Simulation summary

At the r²SCAN level, HfV₂Ga₄ [I4/mmm] shows a largest atomic magnetic moment of 1.38 μB, a net magnetization of 0.00 T, a Fermi-level spin polarization magnitude of 0.0 % and a magnetic energy difference ΔE = E_other − EFM (lowest-energy other order) of -94 meV per magnetic atom.

At the r²SCAN level, LaRhGe [P4/nmm] shows a ρ of 7.90 g/cm3, a ΔE vs. competing phases of 56 meV per atom, a crystal binding energy relative to isolated atoms of 5.34 eV/atom and a Fermi-level density of states of 0.50 per eV per atom.

According to r²SCAN, Li₂GeO₃ [C2/m] has a volume of 8 Å3/atom. In the lab, Li2GeO3 (Cmc21) shows a volume of 10.66 Å³/atom (diffraction).

At the the study of doping limits (r²SCAN, against HSE06's band edges) level, LaCuSe2 [P21/c] shows a p-type Fermi-level pinning energy above the valence-band maximum of -0.01 eV, an E_CBM − E_pin for n-type doping of 0.92 eV and a higher of the two doping limits, each measured into the gap from its band edge of 0.92 eV.

According to r²SCAN, AcRh6GaGe3 [Amm2] has a formation enthalpy of -0.7 eV/atom.

At the r²SCAN level, the (201) surface of NbRuB [Pmma] shows a surface energy per unit area of 3.0 J m-2.

According to r²SCAN+rVV10, Ni3InN [Pm-3m] has a volume of 11 Å3/atom.

At the GGA-PBE level, Heusler Co₂ZrSn shows a formation enthalpy of -0.4 eV/atom.